First-principles data

As4SOSe4 in #8 | HSE06+D3(BJ) | volume 21.4 Å³ per atom
NbTaLu2Se8 in #5 | rev-vdW-DF2 | volume 24.1 Å³ per atom
PdTeSe in #14, -0.8% uniaxial strain along [010] | rVV10 | volume 23.9 Å³ per atom
AgZn in #141 | DFT (r2SCAN) | volume 15.6 Å³ per atom [experimental value: AgZn (Pm-3m): volume = 15.72 Å³/atom (diffraction)]
CdCa2IBr5 in #8 | r2SCAN+D3(BJ) | volume 32.7 Å³ per atom
B2PSb in #160, +4.5% biaxial strain in the (11-20) plane | DFT (PBEsol) | volume 15.8 Å³ per atom
Ta4Nb in #139 | SevenNet-0 (machine-learned potential) | volume 18.3 Å³ per atom
CdIr2Ba in #166 | PET-OMat-S (machine-learned potential) | volume 26.9 Å³ per atom
Bi2MgBa2 in #36 | DFT (r2SCAN) | volume 40.6 Å³ per atom
IrNaSe2 in #164 | DFT (PBEsol) | volume 20.4 Å³ per atom
CH4 in #217, at 0.5 GPa | PET-OMat-S+D3(BJ) (machine-learned potential) | volume 8.6 Å³ per atom
SnSi3 in #59, -1.5% biaxial strain in the (010) plane | PET-OMat-S (machine-learned potential) | volume 23.3 Å³ per atom
Cu2PbTe3 in Imm2 | SevenNet-0 (machine-learned potential) (remark: doubtful: it relaxed to a cell whose proportions differ from the given one's by over 8%) | volume 30.7 Å³ per atom
YNaO2 in #194, +2% uniaxial strain along [11-20] | DFT (r2SCAN) | volume 14.2 Å³ per atom [experimental value: unstrained YNaO2 (C2/c): volume = 13.62 Å³/atom (diffraction)]
Ga2AgHf3 in #123 | r2SCAN+D3(BJ) | volume 18.1 Å³ per atom
Ti3CoIr2Al6 in Cmmm, at 10 GPa | PET-OMAD-S (machine-learned potential) | volume 13.5 Å³ per atom
Pb2GeSi in #24 | PET-OMAD-S (machine-learned potential) | volume 30.2 Å³ per atom
AuPd2 in #139 | DFT (PBEsol) | volume 15.3 Å³ per atom
Nb2S5 in C2/c | r2SCAN+D3(BJ) | volume 21.4 Å³ per atom
IrPtNi2Si2 in P4mm | DFT (r2SCAN) | volume 12.4 Å³ per atom
Si7C in I-42m, at 5 GPa | vdW-DF2 | volume 17.3 Å³ per atom
NbPtGa in F-43m | MS-PBEl | volume 18.1 Å³ per atom
Ti4GaC2S in P-6m2 | MACE-MPA-0 (machine-learned potential) | volume 13.1 Å³ per atom
NiRuTa2 in #123 | DFT (PBEsol) | volume 14.7 Å³ per atom